Simulation summary

We ran DFT (r2SCAN) on trigonal Ba13Au14As14 (P-3, #147) and found that its volume is 28.1 Å³/atom. When cubic TaIrSi (F-43m, #216) is calculated with DFT (r2SCAN), the volume is 17.3 Å³/atom. Measurements on TaIrSi (Pnma) find a volume of 14.64 Å³/atom (diffraction). We ran hybrid DFT (HSE06) on monoclinic MgBe2F6 (C2, #5) and found that its volume is 13.8 Å³/atom. We ran DFT (r2SCAN) on trigonal NaYBi2MgI12 (P312, #149) and found that its volume is 43.4 Å³/atom. We ran r2SCAN+rVV10 on orthorhombic Ca2Sc2O5 (Pnma, #62) and found that its volume is 13.5 Å³/atom. We ran DFT (r2SCAN) on La2ON (P4/mmm) and found that its volume is 17.8 Å³/atom. We ran DFT (r2SCAN) on rhombohedral ScGa2O2 (R-3m, #166) and found that its volume is 15.1 Å³/atom. When orthorhombic K2SiO3 (potassium metasilicate) (Cmce, #64) is calculated with DFT (r2SCAN), the volume is 15.7 Å³/atom. When K2SiO3 (P21/c) is measured, the volume is 16.80 Å³/atom (diffraction). When tetragonal CaLaMgPN4 (I-4, #82) is calculated with DFT (r2SCAN), the volume is 13.1 Å³/atom. We ran DFT (r2SCAN) on tetragonal CdBeTe2 (I-42d, #122) and found that its volume is 28.2 Å³/atom. We ran hybrid DFT (HSE06) on hexagonal Ni2Cu2Zn3Sn (P63/mmc, #194) and found that its volume is 13.7 Å³/atom. We ran HSEsol on orthorhombic GdIn12Al3F24 (Fmmm, #69) and found that its volume is 18.9 Å³/atom. When tetragonal AgCu3I4 (I-42m, #121) is calculated with DFT (r2SCAN), the volume is 29.2 Å³/atom. We ran r2SCAN+rVV10 on tetragonal Na6HgTe3 (I4/mmm, #139) and found that its volume is 29.8 Å³/atom. When Ra4BaO5 (R-3m) is calculated with r2SCAN+rVV10, the volume is 22.0 Å³/atom. When orthorhombic LaYO3 (lanthanum yttriate) (Pnma, #62) is calculated with hybrid DFT (HSE06), the volume is 14.2 Å³/atom.